| Crystal | Space group | Case | Method | Remark | Result | experiment |
|---|---|---|---|---|---|---|
| Ti5AuN4 | No. 166 | - | r²SCAN | - | magnetic moment per atom 0.0 μB/atom | - |
| MoCdMg2O6 | No. 146 | - | BEEF-vdW | - | cell volume per atom 12 Å³/atom | - |
| InKO | No. 12 | - | HSE | - | theoretical direct band gap 1.43 eV | - |
| BaPdBi | P-6m2 | - | r²SCAN | - | formation enthalpy -0.9 eV per atom | - |
| LaLiOI2 | No. 129 | temperature: 300 | r²SCAN+D4 | - | maximum over directions of the lattice thermal conductivity (LTC) at 300 K using r²SCAN with a dispersion correction 3.4 W/(m K); lowest directional κL at 300 K (r2SCAN, phonon BTE) 0.22 W/(m K); ratio of the largest to the smallest principal lattice thermal conductivity at 300 K in r2SCAN with van der Waals interactions 15.5; isotopically pure average lattice thermal conductivity at 300 K (r2SCAN, BTE) 2.37 W/(m K); mean relative phonon linewidth at 300 K (dispersion-corrected r2SCAN) 2.8 %; wave-like tunneling fraction of the lattice thermal conductivity at 300 K from the Boltzmann transport equation with r2SCAN 4 % | - |
| PbIn3 | No. 166 | - | r²SCAN | - | crystal density 8.28 g/cm³; cohesive energy per atom 2.49 eV per atom; N(EF) 0.45 per eV per atom | - |
| Ir3LuB2 | No. 191 | - | r²SCAN | - | crystal density 16.25 g/cm³; decomposition energy ΔEd (compound minus competing phases) 5 meV per atom; cohesive energy per atom 7.08 eV per atom; N(EF) 0.30 per eV per atom | - |
| InAsO4·H2O | No. 2 | - | r²SCAN+rVV10 | - | crystal density 4.68 g/cm³; decomposition energy ΔEd (compound minus competing phases) -4 meV per atom; cohesive energy per atom 4.20 eV per atom | InAsO4(H2O) (triclinic): density 4.598 g/cm³ (calculated from X-ray cell) |
| Mg2NaKH3F3 | No. 166 | - | HSE | - | theoretical direct band gap 4.95 eV | - |
| Be4CuSc | No. 180 | - | r²SCAN | - | cell volume per atom 11 Å³/atom | - |
| Ta2TcRu | Fm-3m | - | r²SCAN | - | crystal density 14.75 g/cm³; decomposition energy ΔEd (compound minus competing phases) 32 meV per atom; cohesive energy per atom 7.59 eV per atom; N(EF) 0.68 per eV per atom | - |
| β-SnS | Cmcm | - | HSE | - | cell volume per atom 25 Å³/atom | SnS (Pnma): volume 24.54 Å³/atom (diffraction) |
| Hf5Si3N | I4/mcm | - | r²SCAN+rVV10 | - | cell volume per atom 17 Å³/atom | - |
| AgTe3 | No. 229 | - | r²SCAN | - | photon-energy span of the optically clear window above the lowest-lying plasmon mode 0.00 eV; bandwidth of hyperbolic dispersion 0.00 eV; CIE 1976 a,b chroma 31; CIE 1976 lightness (L*) 94; color coordinate a* -9; b* value 29 | - |
| scheelite-type YAsO4 | I41/a | - | r²SCAN | - | magnetic moment per atom 0.0 μB/atom | - |
| IrRhSc2 | No. 225 | - | r²SCAN | - | phonon-limited resistivity at 300 K along the most conductive direction (r2SCAN) 4.48 μΩ-cm; resistivity anisotropy ρ_max/ρ_min (r2SCAN) 1; phonon-limited resistivity at 77 K from the Ziman formula (r2SCAN) 0.62 μΩ-cm; r2SCAN relative temperature coefficient of the electron-phonon resistivity, d(ln ρ)/dT, at 300 K 0.38 % per K; Drude relaxation time at 300 K (r2SCAN) 76.5 fs; plasma energy ħω_p (r2SCAN) 3.78 eV | - |
| NiSrSi3 | No. 107 | - | phonons alone in PBEsol, at 300 K | - | electron mean free path λ (300 K) 8.9 nm | - |
| Ba2NH | No. 194 | - | r²SCAN+rVV10 | - | pressure dependence of the mean index of refraction d⟨n⟩/dP 33.71 10⁻³ per GPa; maximum stress-optic coefficient 47.08 per TPa; max. AOFM for longitudinal acoustic waves 79.9 10⁻¹⁵ s³/kg; highest value of the Brillouin figure n⁷p²/(ρv) 1375.6 10⁻⁹ m² s/kg | - |
| ZrCu2SI4 | No. 87 | - | r²SCAN+rVV10 | - | magnetic moment per atom 0.0 μB/atom | - |
| PbInNa2 | No. 47 | - | GGA-PBEsol | - | crystal density 5.74 g/cm³; N(EF) 0.42 per eV per atom | - |
| I2O5 | No. 36 | - | r²SCAN+D4 | - | crystal density 4.97 g/cm³ | I2O5 (P21/c): density 5.09 g/cm³ (single crystal, X-ray density, X-ray diffraction) |
| Si7BC7N | No. 160 | - | r²SCAN | - | cell volume per atom 10 Å³/atom | - |
| TlCaLi | No. 187 | - | r²SCAN | - | photon-energy span of the optically clear window above the lowest-lying plasmon mode 0.00 eV; bandwidth of hyperbolic dispersion 0.00 eV; CIE 1976 a,b chroma 12; CIE 1976 lightness (L*) 86; color coordinate a* -3; b* value 12 | - |
| CrTbC2 | No. 62 | - | r²SCAN | 4f moments left out | magnetic moment per atom 0.0 μB/atom | - |
| CaMgAg | P-62m | - | r²SCAN | - | solar absorptance of a flat surface 20 %; plasmonic quality factor −ε1/ε2 at 350 nm 1.26; R(350 nm) 60 %; visible light transmittance of a film 10 nm thick 46 %; reflectance contrast between polarisations at 350 nm 11 points | - |
| CdBr2 | No. 164 | - | HSE | - | theoretical bandgap energy 4.1 eV | CdBr2 (R-3m): optical gap 4.96 eV (lowest exciton absorption band) |
| InAsTe2 | R-3m | - | r²SCAN+rVV10 | - | cell volume per atom 28 Å³/atom | - |
| Ca3GeO | C2221 | - | HSE | - | cell volume per atom 21 Å³/atom | Ca3GeO (Pm-3m): volume 21.14 Å³/atom (diffraction) |
| W3Sr2Cs2O12 | No. 5 | - | r²SCAN | - | crystal density 5.19 g/cm³; decomposition energy ΔEd (compound minus competing phases) 50 meV per atom; cohesive energy per atom 5.96 eV per atom | - |
| Sc2Se3 | No. 148 | - | r²SCAN | - | clamped-ion dielectric permittivity ε(∞) 8.58; lowest optical phonon frequency 49 cm-1; frequency of the highest optical mode at the Γ point (LO–TO splitting included) 338 cm-1; maximum principal value of the scandium Born effective charge tensor 7.24 e; greatest of the three principal refractive indices 2.95 | - |
| Hg3B2F7 | No. 166 | - | r²SCAN+rVV10 | - | photon-energy span of the optically clear window above the lowest-lying plasmon mode 0.30 eV; bandwidth of hyperbolic dispersion 0.58 eV; CIE 1976 a,b chroma 48; CIE 1976 lightness (L*) 64; color coordinate a* 7; b* value 47 | - |
| Ag2Sr | No. 74 | - | r²SCAN+rVV10, from the Fermi surface | - | ⟨ħω_p⟩ 4.53 eV | - |